Task: estimate the HSE03 result for K2TaVO6 [No. 123] (lattice fixed to that of K2TaNbO6).
Answer: calculated electronic band gap 0.67 eV

When unstrained InGaO3 (β-Ga2O3 type, C2/m) is measured, the band gap is 3.3 eV (approximate).
Q: What does PBE0 give for InGaO3 [No. 161] ((0001) plane strained biaxially by +1.6%)?
A: The calculated electronic band gap is 3.87 eV.

As measured, SiO2 (phase not stated) has a band gap of 9.0 eV (indirect).
Q: What does DFT (LDA) give for SiO2 [Fd-3m]?
A: The calculated electronic band gap is 5.24 eV.

Task: estimate the GW (G0W0 from PBE) result for ScInN2 [R-3m] (+2.4% biaxial strain in the (0001) plane).
Answer: calculated electronic band gap 2.58 eV

Q: What does PBE+D3(BJ) give for PbSnAs2 [No. 160] (remark: doubtful: the gap is so narrow that the bands may be crossed or inverted)?
A: The calculated electronic band gap is 0.11 eV.

Task: estimate the WC result for K2HgO2 [No. 139] (-1% axial strain in the [110] direction).
Answer: calculated electronic band gap 2.15 eV

Experimentally, CuScO2 (phase not stated) has an optical gap of 3.3 eV.
Task: estimate the DFT-PBEsol result for 2H-CuScO2 [P63/mmc].
Answer: calculated electronic band gap 2.30 eV

Q: What does DFT-r2SCAN give for B2NP [No. 160]?
A: The calculated electronic band gap is 0.56 eV.

Q: What does PBE0 give for LiMnO2 [No. 13] (external pressure of 6 GPa)?
A: The calculated electronic band gap is 4.00 eV.

Experimentally, unstrained AlSb (zincblende, F-43m) has a band gap of 1.58 eV (300 K).
Q: What does HSE06@PBE give for wurtzite AlSb ((0001) plane strained biaxially by +1.5%)?
A: The calculated electronic band gap is 1.40 eV.

Task: estimate the r2SCAN+rVV10 result for a nanosheet of Sn2Ge2SeTe3 (strained +0.8% along both in-plane axes).
Answer: calculated electronic band gap 0.40 eV

In the lab, unstrained HfO2 (phase not stated) shows a band gap of 5.8 eV.
Q: What does DFT-HSE06 give for HfO2 [No. 136] (lattice fixed to that of TiO2)?
A: The calculated electronic band gap is 5.96 eV.

Task: estimate the DFT-PBEsol result for HfTi2V2N5 [No. 166] (uniaxially strained by +1.6% along [0001], zero transverse strain).
Answer: calculated electronic band gap 0.00 eV

Task: estimate the GFN1-xTB (tight binding) result for SnSi3Ge4 [I-42m] (+2.4% shear strain between [001] and [110]) (remark: doubtful: the gap is so narrow that the bands may be crossed or inverted).
Answer: calculated electronic band gap 0.05 eV

Task: estimate the PBE0 result for Pb3Zr2TiO9 [No. 38].
Answer: calculated electronic band gap 4.66 eV

Task: estimate the HSE06@PBE result for In3BP4 [No. 215].
Answer: calculated electronic band gap 1.09 eV

Task: estimate the HSE06@PBE result for a nanosheet of WMo3SSe7 (strained -2% along both in-plane axes).
Answer: calculated electronic band gap 2.10 eV

Q: What does DFT-PBE give for Hf2ZrTiO8 [No. 8] (external pressure of 2 GPa)?
A: The calculated electronic band gap is 2.96 eV.

Q: What does DFT-PBE give for CaZrO3 [No. 8] ((010) plane strained biaxially by -1.6%)?
A: The calculated electronic band gap is 3.19 eV.

When unstrained LiIrGa2 (Fm-3m) is measured, the band gap is 0 eV (a metal, no gap).
Q: What does DFT-r2SCAN give for full-Heusler LiIrGa2 (+3% biaxial (001) strain at constant perpendicular cell length)?
A: The calculated electronic band gap is 0.00 eV.

Q: What does DFT-HSE06 give for InAl2F9 [P4/mmm] (at 3 GPa)?
A: The calculated electronic band gap is 7.27 eV.

Q: What does rSCAN give for ZrNbIr2 [No. 6] (lattice fixed to that of ZrNbNi2)?
A: The calculated electronic band gap is 0.00 eV.

Task: estimate the revTPSS result for MnS [R-3m].
Answer: calculated electronic band gap 0.74 eV

Q: What does PBE0@PBE give for SnSiO4 [P321]?
A: The calculated electronic band gap is 4.80 eV.

Q: What does vdW-DF-cx give for BiSbTe3 [No. 11] ((001) plane strained biaxially by -1%)?
A: The calculated electronic band gap is 0.24 eV.

Q: What does DFT (LDA) give for rock-salt HfC [Fm-3m] (-0.8% biaxial strain in the (001) plane)?
A: The calculated electronic band gap is 0.00 eV.

Task: estimate the HSE06@PBE result for Zn3S2Se [Cc] (-2.4% uniaxial strain along [100]).
Answer: calculated electronic band gap 3.16 eV

Q: What does DFT-PBE give for rocksalt ScBi (uniaxially strained by +1% along [111], zero transverse strain)?
A: The calculated electronic band gap is 0.00 eV.

Q: What does GW (G0W0 from PBE) give for TiSiC2 [No. 156]?
A: The calculated electronic band gap is 1.78 eV.

Q: What does DFT (LDA) give for PtReSe4 [No. 10]?
A: The calculated electronic band gap is 0.00 eV.

Task: estimate the LAK result for PtPdVSi [No. 26].
Answer: calculated electronic band gap 0.00 eV

In the lab, InP (P63mc) shows a band gap of 1.42 eV (nanostructure, 300 K, photoluminescence).
Q: What does DFT-HSE06 give for WZ InP?
A: The calculated electronic band gap is 1.40 eV.